Calculated properties

Formula & Space group & System & Theory & Cell volume per atom [Å³/atom] & measured \\
\hline
tetragonal MnFeAs & P4/nmm, #129 & - & DFT-r2SCAN & 14.6 & volume = 14.00 Å³/atom (diffraction) \\
N1 Y1 & P63/mmc, #194 & - & DFT-r2SCAN & 14.5 & N1 Y1 (Fm-3m): volume = 14.65 Å³/atom (diffraction) \\
O6 Ru2 Sr1 & P-31m, #162 & - & DFT-r2SCAN & 13.8 & - \\
I6 K2 Se1 & I4/m, #87 & - & r2SCAN+rVV10 & 38.6 & - \\
Cl1 O3 Sc1 Sr2 & P-421m, #113 & - & r2SCAN+rVV10 & 16.6 & - \\
Mg3 N2 Se2 V1 & P21/c, #14 & - & r2SCAN+rVV10 & 16.0 & - \\
Pb2 S1 Se2 Sn1 Sr1 Te1 & Pmmm, #47 & - & r2SCAN+rVV10 & 29.7 & - \\
F8 Se1 Si1 & P-421m, #113 & - & r2SCAN+rVV10 & 16.1 & - \\
Cu6 Fe1 O8 & Fm-3m, #225 & - & DFT-r2SCAN & 12.3 & - \\
Bi3 Pd3 Y1 & P3m1, #156 & - & r2SCAN+rVV10 & 23.4 & - \\
Ga7 Ge1 Ni8 & R3, #146 & - & DFT-r2SCAN & 12.2 & - \\
LiNiO2 & C2/m & - & r2SCAN+U & 8.4 & - \\
MgHf3Mo & P4/mmm & - & DFT-r2SCAN & 20.7 & - \\
SrVO3F & P21/c & - & DFT-r2SCAN & 13.4 & - \\
Ag2 S1 & Cmcm, #63 & spin polarisation off & r2SCAN+rVV10 & 19.4 & Ag2 S1 (P21/c): volume = 18.90 Å³/atom (diffraction) \\
Al3 Ga4 H4 K8 Mn1 O20 & P1, #1 & - & DFT-r2SCAN & 14.1 & - \\